First-principles data

When Cd2Hg2ZnS5 (I-4m2) (-1% biaxial strain in the (001) plane) is calculated with DFT (PBEsol) (remark: without LO-TO splitting), the maximum zone-center phonon frequency (no LO-TO splitting) is 297 1/cm. We ran DFT (PBEsol) on cubic Pt₃Nb (Pm3̄m, no. 221) (remark: without LO-TO splitting) and found that its maximum zone-center phonon frequency (no LO-TO splitting) is 168 1/cm. When 27R-silicon carbide is calculated with r2SCAN meta-GGA (remark: without LO-TO splitting), the maximum zone-center phonon frequency (no LO-TO splitting) is 963 1/cm. Experimentally, SiC (3-layer polytype, F-43m) has a highest zone-centre phonon of 795 cm⁻¹ (Raman). We ran DFT (PBEsol) on tetragonal Ag₂Y₃Sc (P4/mmm, no. 123) (remark: without LO-TO splitting) and found that its maximum zone-center phonon frequency (no LO-TO splitting) is 175 1/cm. When tetragonal Ca₄GeS₅ (I4, no. 79) is calculated with DFT (PBEsol) (remark: without LO-TO splitting), the maximum zone-center phonon frequency (no LO-TO splitting) is 257 1/cm. When tetragonal Sn₂Ru₂LaCa (P4mm, no. 99) (+1.5% biaxial strain in the (001) plane) is calculated with HSE06 hybrid DFT (remark: without LO-TO splitting), the maximum zone-center phonon frequency (no LO-TO splitting) is 211 1/cm. When tetragonal Ga₄Cu₂Fe (I4/mmm, no. 139) (-2% biaxial strain in the (100) plane) is calculated with MACE-MPA-0 (machine-learned potential) (remark: without LO-TO splitting), the maximum zone-center phonon frequency (no LO-TO splitting) is 274 1/cm. We ran SevenNet-l3i5 (machine-learned potential) on orthorhombic Sn₂SiGe₃ (Imm2, no. 44) (remark: without LO-TO splitting) and found that its maximum zone-center phonon frequency (no LO-TO splitting) is 317 1/cm. We ran rVV10 on tetragonal ferrous sulfide (P4/nmm, no. 129) (+2% uniaxial strain along [100], other dimensions held) (remark: without LO-TO splitting) and found that its maximum zone-center phonon frequency (no LO-TO splitting) is 384 1/cm. When AlB2-type zirconium diboride (+4.5% shear strain between [11-20] and [1-100]) is calculated with HSE06 hybrid DFT (remark: without LO-TO splitting), the maximum zone-center phonon frequency (no LO-TO splitting) is 864 1/cm. When monoclinic CdAsS₂Br (C2/m, no. 12) is calculated with DFT (PBEsol) (remark: without LO-TO splitting), the maximum zone-center phonon frequency (no LO-TO splitting) is 351 1/cm. When tetragonal ZnAgCu₂ (P4/mmm, no. 123) is calculated with HSE06 hybrid DFT (remark: doubtful: it relaxed to a cell whose proportions differ from the given one's by over 8%; without LO-TO splitting), the maximum zone-center phonon frequency (no LO-TO splitting) is 194 1/cm.